Simulation summary

rhombohedral NaLi5S6 (sodium lithium sulfide) in R32, no. 155 / PBEsol / V/N: 17.4 Å³ per atom
orthorhombic SnSiO4 in Pmma, no. 51 / rigid-ion Morse (force field) / V/N: 22.4 Å³ per atom
rhombohedral In6GaAs6Sb in R3m, no. 160, +2.4% (0001) biaxial strain / r2SCAN / elastic strain energy: 11.38 meV atom⁻¹ / average in-plane stress (σ_xx + σ_yy)/2 (tensile > 0): 2.585 GPa
rhombohedral Rb3K2AuSb2 (rubidium potassium gold antimonide) in R-3m, no. 166 / HSE06 / ΔH_f: -0.52 eV atom⁻¹
monoclinic C2H3N in P2_1/c, no. 14, external pressure of 1.5 GPa / HSE06+D3(BJ) / V/N: 9.0 Å³ per atom [lab value: C2H3N (P21/c) at ambient pressure: volume 11.06 Å³/atom (201 K, diffraction)]
L10 FeNi in P4/mmm, no. 123, external pressure of 4 GPa / PBEsol / a-axis lattice constant: 2.449 Å / unit-cell parameter c: 3.518 Å / crystallographic density D_x: 9.018 g/cm3 / mean NN distance: 2.449 Å / shortest Fe nearest-neighbour distance: 2.449 Å / longest Fe bond length in the first coordination shell: 2.468 Å [lab value: FeNi (tetrataenite, P4/mmm) at ambient pressure: a = 2.533, c = 3.582 Å (X-ray diffraction), density 8.275 g/cm³ (calculated from cell)]
trigonal Pd-Au-Sn compound PdAu3Sn6 in P3m1, no. 156, -2.4% (0001) biaxial strain / LDA (remark: doubtful: the average over energy may be far from the value at the Fermi level itself, and can even change the other way) / mean density of states in a window of roughly ±0.2 eV centred on E_F: 0.423 states/eV per atom
monoclinic Ge5H10N2Te2 in C2/c, no. 15, external pressure of 6 GPa / TPSSh / computed VBM–CBM gap: 2.52 eV
La2PdAs2 in P63/mmc / WC / V/N: 24.7 Å³ per atom
monoclinic Sn5SSe4 in C2/m, no. 12, external pressure of 3 GPa / PBEsol / V/N: 24.6 Å³ per atom
tetragonal Mg-Au-Hg compound MgAu5Hg2 in I4/mmm, no. 139 / PBEsol (remark: without LO-TO splitting) / highest phonon wavenumber at q = 0 (without LO–TO splitting): 237 1/cm
trigonal MgZn2Te3 (magnesium zinc telluride) in P-3m1, no. 164 / HSE06 / computed VBM–CBM gap: 0.00 eV
tetragonal LaCuSb2O7Cl in P4/mmm, no. 123 / revTPSS / net spin moment: 0.09 Bohr magnetons per atom
alpha-CF4 in C2/c, at 8 GPa / r2SCAN0 / computed VBM–CBM gap: 14.35 eV
Ti5Fe4Ni in P4/mmm / PBEsol / lowest zone-center optical phonon frequency (negative if imaginary): 68.53 1/cm
monoclinic W-Ru-Ir-Pt compound W2Ru4IrPt in C2, no. 5, ordered C2 structure / r2SCAN / crystallographic density D_x: 16.90 g/cm3 / mean NN distance: 2.676 Å / a-axis lattice constant: 10.34 Å / b lattice parameter: 9.444 Å / unit-cell parameter c: 7.038 Å / angle β between the conventional lattice vectors a and c: 96.27 deg